Simulation summary

According to PBEsol, purple plague (AuAl₂) has a cell volume per atom of 18.0 Å³/atom. In the lab, it shows a volume of 18.00 Å³/atom (diffraction).
According to PBEsol, GaSbSeTe₂ (#44) (+1% uniaxial strain along [001]) has an energy difference ΔE with respect to the unstrained lattice of 0.431 meV per atom and an applied uniaxial stress (σ > 0 for tension) of 0.613 GPa.
According to HSE06@PBE, SbB5N6 (Cm) has a theoretical minimum direct band gap of 4.275 eV.
According to PET-MAD-S 1.6 (machine-learned potential), InBeN (#64) has a formation energy of -0.47 eV per atom.
At the PBEsol level, CuPt-ordered InP₀.₅As₀.₅ (#160) (+0.5% uniaxial strain along [0001]) shows an energy difference ΔE with respect to the unstrained lattice of 0.189 meV per atom and an applied uniaxial stress (σ > 0 for tension) of 0.473 GPa.
At the PBEsol level, IrRhPd₂ (#12) (-3% uniaxial strain along [001]) shows a cell volume per atom of 13.9 Å³/atom.
According to PBEsol, ordered Hf₀.₅Ti₀.₅O₂ (#14) has a cell volume per atom of 11.3 Å³/atom.
At the SevenNet-l3i5+D3(BJ) (machine-learned potential) level, ordered Mg₀.₈Zn₀.₂O (#71) shows a G_H of 98.84 GPa, a Young's modulus (Voigt–Reuss–Hill average) of 244.8 GPa, a Poisson's ratio from the Hill-averaged bulk and shear moduli of 0.238, a polycrystalline P-wave velocity of 8.215 km s⁻¹, a polycrystalline shear wave velocity of 4.814 km s⁻¹ and a Debye temperature (elastic) of 751.7 K.
According to PBE0@PBE, Mg₂GeSiN₄ (#4) has a theoretical minimum direct band gap of 5.654 eV.
According to LDA, a 2D slab of GeSe (-1% biaxial strain in its plane) has a lowest zone-centre optic mode frequency (negative when imaginary) of 76.27 1/cm.
According to PET-OMat-S (machine-learned potential), orthorhombic SrF₂ has a cell volume per atom of 15.4 Å³/atom. In experiments on SrF2 (Fm-3m), the volume is 15.54 Å³/atom (diffraction).
According to PBE+D3(BJ), wurtzite GaAs (P63mc) (remark: without LO-TO splitting) has a highest phonon wavenumber at q = 0 (without LO–TO splitting) of 269 1/cm. As measured, GaAs (P63mc) has a highest zone-centre phonon of 267 cm⁻¹ (nanostructure, Raman scattering at room temperature).
According to HSE06, α-GeTe has a theoretical minimum direct band gap of 0.733 eV.
At the PBE level, Zr₃AlC₂ MAX phase shows a cell volume per atom of 16.0 Å³/atom.
At the r2SCAN level, antifluorite Mg₂Ge shows a G_H of 50.23 GPa, a Young's modulus (Voigt–Reuss–Hill average) of 116.5 GPa, a C11 of 125.8 GPa, a C12 of 22.63 GPa and a C44 of 49.35 GPa. Experiment gives it a shear modulus of 46.9 GPa (single crystal, isotropic average of measured single-crystal elastic constants), a C11 of 117.9 GPa (sound velocities), a C12 of 23 GPa and a C44 of 46.5 GPa (sound velocities).
According to MACE-MPA-0 (machine-learned potential), tetragonal WSi₂ (-1.6% biaxial strain in the (001) plane) has a lowest zone-centre optic mode frequency (negative when imaginary) of 261.6 1/cm.
At the PBE+D3(BJ) level, CuSn₂ZnO₄ (#99) (at 0.5 GPa) shows a cell volume per atom of 14.3 Å³/atom.
According to PBE, B2 AgLi has a theoretical band gap E_g of 0.00 eV.
At the PBEsol level, AlGa₂N₃ (#36) (+2.4% uniaxial strain along [010]) shows a unit-cell parameter a of 9.404 Å, a unit-cell parameter b of 5.596 Å, a unit-cell parameter c of 5.105 Å, a D_calc of 5.154 g/cc, a mean nearest-neighbour (NN) spacing of 1.915 Å and a distance from nitrogen to the closest atom in its first coordination shell of 1.894 Å.
At the LDA level, VSnSe₂S₂ (#156) (remark: doubtful: it includes the strain energy of another functional's geometry) shows a formation energy of -0.53 eV per atom.
At the r2SCAN level, CdHg2S3 (Cm) (remark: doubtful: it includes the strain energy of another functional's geometry) shows a formation energy of -0.39 eV per atom.
At the PBEsol level, AlB₂N₂P (#44) (-2.4% biaxial strain in the (001) plane) shows a longest Al bond length in the first coordination shell of 1.858 Å and a strain component in the direction normal to (001) of 0.783 %.
At the PET-OMat-S+D3(BJ) (machine-learned potential) level, Sn5MgO6 (P4mm) (+1.6% biaxial strain in the (001) plane, other dimensions held) shows an energy difference ΔE with respect to the unstrained lattice of 4.518 meV per atom and an average in-plane normal stress (+ tensile, − compressive) of 2.582 GPa.
At the PET-OMAD-S (machine-learned potential) level, Mg₃SeTe₂ (#156) shows a G_H of 11.11 GPa, a Young's modulus (Voigt–Reuss–Hill average) of 30.31 GPa, a C11 of 55.69 GPa, a C12 of 30.76 GPa, a C13 of 25.50 GPa and a C33 of 58.78 GPa.
At the LDA level, Sc₂YN₃ (#164) (+1% biaxial strain in the (0001) plane) shows a D(E) averaged from about 0.2 eV below to about 0.2 eV above E_F of 0.030 states/eV per atom.
According to PBE, Ti₄CrC₅ (#166) (-1.5% biaxial strain in the (0001) plane) has a cell volume per atom of 9.6 Å³/atom.
According to PBEsol, InGaO₃ (#8) (-0.8% biaxial strain in the (010) plane) has a cell volume per atom of 11.9 Å³/atom. In experiments on unstrained InGaO3 (P63/mmc), the volume is 11.42 Å³/atom (diffraction).
According to r2SCAN, CsPbBr₃ (#140) has a cell volume per atom of 40.5 Å³/atom. As measured, CsPbBr3 (Pnma) has a volume of 39.83 Å³/atom (diffraction).
At the r2SCAN level, LaAu₂Si₂ (#139) shows a cell volume per atom of 19.6 Å³/atom. Measurements on it find a volume of 19.15 Å³/atom (diffraction).
According to PBE, Al₃S₄ (#227) (+3.38% shear strain between [001] and [110]) has a D(E) averaged from about 0.4 eV below to about 0.4 eV above E_F of 0.234 states/eV per atom.
According to CHGNet 0.3.0+D3(BJ) (machine-learned potential), MgAgP (Pnma) (remark: without LO-TO splitting) has a highest phonon wavenumber at q = 0 (without LO–TO splitting) of 314 1/cm.
At the AM05 level, MnFePd₃Co₃ (#10) (+4.5% biaxial strain in the (010) plane) shows a D(E) averaged from about 0.2 eV below to about 0.2 eV above E_F of 0.954 states/eV per atom, a spin polarisation near the Fermi level of -61.14 % and a maximum local spin moment of 3.481 μ_B.